First-principles data

Calculations on intermetallic Co2Al3 [#139] with PBEsol yield a DOS within ~0.2 eV of E_F of 0.450 states/eV per atom, a spin polarization near the Fermi level of 2.96 %, an isotropic shear modulus μ (Hill approximation) of 87.69 GPa, a polycrystalline Young's modulus (Hill) of 222.5 GPa, an elastic stiffness c11 of 243.9 GPa and an elastic stiffness c12 of 130.5 GPa.
Calculations on europium lithium phosphide (EuLi4P3) [#123] with SevenNet-0 (machine-learned potential) yield a bulk modulus of 45 GPa.
Calculations on LaTaSbO6 [#149] with LDA yield a DOS within ~0.2 eV of E_F of 0.460 states/eV per atom.
With PET-OMAD-S (machine-learned potential), we obtain for Al5P2AsSb2 [Cm] a polycrystalline longitudinal sound velocity of 5.594 km s⁻¹, an aggregate shear-wave velocity V_S of 3.123 km s⁻¹ and a Debye temperature from elastic constants of 358.9 K.
With non-SCC DFTB+LJ (tight binding), we obtain for r-BN a reciprocal of the direction-averaged inverse hole effective mass of 0.956 mₑ.
Calculations on MgSnH6 [P312] with PET-MAD-S 1.6 (machine-learned potential) yield a frequency of the lowest Γ-point optical mode (negative values denote imaginary frequencies) of 211.3 1/cm.
Calculations on SiC [#156] with PBEsol (remark: without LO-TO splitting) yield an ω_max(Γ) of 922 1/cm. Experimentally, SiC (3C (zinc blende), F-43m) has a highest zone-centre phonon of 797.5 cm⁻¹ (292 K, FTIR reflectance).
Calculations on In2PAs [#115] with PBEsol+D3(BJ) yield a frequency of the lowest Γ-point optical mode (negative values denote imaginary frequencies) of 52.45 1/cm.
With PET-OMAD-S (machine-learned potential), we obtain for cubic ScN (+1.5% (110) biaxial strain, out-of-plane dimension fixed) a strain energy per atom of 7.574 meV atom⁻¹ and an average in-plane stress (σ_xx + σ_yy)/2 (tensile > 0) of 7.182 GPa.
With TPSS, we obtain for potassium calcium iodide (K2CaI4) [#139] a theoretical energy band gap of 3.76 eV.
Calculations on MgZnGa2Al2O8 [#44] ((001) in-plane biaxial strain of -0.5%) with PBE0 yield a theoretical energy band gap of 6.16 eV.
Calculations on BeZn3Se4 [P-43m] (+3% uniaxial strain along [001]) with HSE06 yield a theoretical energy band gap of 2.81 eV.
With DD-r2SCANH, we obtain for GaSF [#156] a theoretical lowest direct bandgap of 5.691 eV.
With PET-MAD-S 1.6+D3(BJ) (machine-learned potential), we obtain for C5H10N2O7P2 [#2] (at 4 GPa) a volume per atom of 7.9 Å3/atom. When C5H10N2O7P2 (P-1) at ambient pressure is measured, the volume is 9.14 Å³/atom (298 K, diffraction).
Calculations on SrYLuF8 [C2/c] with r²SCAN yield a m_e* of 0.83 mₑ.
With MACE-MPA-0 (machine-learned potential), we obtain for vanadium chromium carbide (V3CrC4) [#123] a formation energy per atom of -0.33 eV per atom.